According to r2SCAN+U, CuCoP2O7 (space group P1) (remark: without LO-TO splitting) has a maximum zone-center phonon frequency (no LO-TO splitting) of 1140 cm⁻¹. At the r2SCAN+rVV10 level, AuPS₄ (space group No. 2) (remark: without LO-TO splitting) shows a maximum zone-center phonon frequency (no LO-TO splitting) of 600 cm⁻¹. At the DFT-r2SCAN level, La₂OS₂ (space group No. 14) (remark: without LO-TO splitting) shows a maximum zone-center phonon frequency (no LO-TO splitting) of 440 cm⁻¹. According to DFT-r2SCAN, BiCuF6 (space group R-3) (remark: without LO-TO splitting) has a maximum zone-center phonon frequency (no LO-TO splitting) of 488 cm⁻¹. At the DFT-r2SCAN level, MgSnSi₄O₁₀ (space group No. 130) (remark: has imaginary modes; without LO-TO splitting) shows a maximum zone-center phonon frequency (no LO-TO splitting) of 1238 cm⁻¹. According to DFT-r2SCAN, silver hexafluoroantimonate(V) (AgSbF₆) (space group No. 206) (remark: has imaginary modes; without LO-TO splitting) has a maximum zone-center phonon frequency (no LO-TO splitting) of 638 cm⁻¹. According to r2SCAN+U+rVV10, Sn₂WF₈ (space group No. 12) (remark: has imaginary modes; without LO-TO splitting) has a maximum zone-center phonon frequency (no LO-TO splitting) of 611 cm⁻¹. According to DFT-r2SCAN, BaAs₂O₆ (space group No. 193) (remark: without LO-TO splitting) has a maximum zone-center phonon frequency (no LO-TO splitting) of 771 cm⁻¹. According to DFT-r2SCAN, SrCuScSe₃ (space group No. 11) (remark: without LO-TO splitting) has a maximum zone-center phonon frequency (no LO-TO splitting) of 264 cm⁻¹. At the DFT-r2SCAN level, BaGa2GeO6 (space group C2/c) (remark: has imaginary modes; without LO-TO splitting) shows a maximum zone-center phonon frequency (no LO-TO splitting) of 896 cm⁻¹. According to r2SCAN+rVV10, α-tin(II) selenide (space group No. 62) (remark: without LO-TO splitting) has a maximum zone-center phonon frequency (no LO-TO splitting) of 193 cm⁻¹. At the DFT-r2SCAN level, tetragonal SrC2 (space group I4/mmm) (remark: without LO-TO splitting) shows a maximum zone-center phonon frequency (no LO-TO splitting) of 1905 cm⁻¹. In the lab, it shows a highest zone-centre phonon of 1852 cm⁻¹ (Raman).